First-principles data

tetragonal CdNi2O4 (space group I41/amd); CHGNet 0.3.0 (machine-learned potential); average volume per atom 11.6 Å³ per atom
orthorhombic Y4InN5(010) surface (space group Immm), 4.8 Å slab; optB88-vdW (remark: doubtful: it includes the strain energy of another functional's geometry); specific surface energy 1.10 J m-2
monoclinic Co4SiGe (space group P21/m); PBEsol; density of states N(E) averaged over approximately EF ± 0.4 eV 1.026 states/eV per atom; spin polarization near EF -8.59 %; maximum local spin moment 0.371 μ_B
rhombohedral Pb2TeS(11-20) surface (space group R-3m), 8.7 Å slab; HSE06; calculated minimum vertical band gap 1.843 eV
rhombohedral GaInN2 (space group R-3m), Si incorporated on the In sublattice (Si_In), 1 in every 7 substituted; PBE; cell length a 3.186 Å; c lattice constant 15.54 Å; mean distance between the dopant and its 6 nearest neighbours 1.982 Å; change in average atomic volume 0.410 %
Ru2GeSi (space group P21); RPBE (remark: doubtful: the gap is so narrow that the bands may be crossed or inverted); calculated minimum vertical band gap 0.261 eV; vs measured: RuSi0.5Ge0.5 (alloy, P213): band gap 0.2 eV (electrical transport)
monoclinic Mo2Te3S (space group Cm), two-dimensional (2D) nanosheet, number of layers: 3; rVV10; energy of cleavage 0.47 J m-2
cubic Pb4TeSe3 (space group Pm-3m); rev-vdW-DF2; calculated electronic band gap 0.21 eV
HfTaNbC3 (space group Imm2), (010) surface, 4.5 Å film; WC; workfunction 3.21 eV
orthorhombic InGaAlAs3(010) surface (space group Imm2), 6.2 Å slab; LDA (remark: doubtful: it includes the strain energy of another functional's geometry); specific surface energy 0.82 J m-2
triclinic Sb4Te3Se3 (space group P1), neutral Se monovacancy (V_Se) (site 3 of 3), 30-atom cell, chemical potentials of the pure elements; r²SCAN (remark: doubtful: it includes the strain energy of another functional's geometry); formation energy E_f 1.65 eV
monoclinic InGaSc4N6 (space group Cm); PET-OMat-S (machine-learned potential); incompressibility 142 GPa
InGa3Se4, Zn incorporated on the In sublattice (Zn_In) in a sheet, 1 in every 4 substituted; PBE (remark: doubtful); workfunction 5.43 eV
SiC (space group Ama2), (100) surface, 4.3 Å film; r²SCAN (remark: doubtful: it includes the strain energy of another functional's geometry); specific surface energy 0.55 J m-2; vs measured: SiC (phase not stated): mean surface energy 2.8 J/m² (ceramic)
tetragonal Ti2CuZnSi4 (space group P-4m2), Ta incorporated on the Ti sublattice (Ta_Ti), doped with 25% tantalum; PBE; density of states N(E) averaged over approximately EF ± 0.4 eV 0.233 states/eV per atom
orthorhombic NbAl(010) surface (space group Cmmm), 6.4 Å slab; r2SCAN+rVV10; density of states N(E) averaged over approximately EF ± 0.2 eV 0.635 states/eV per atom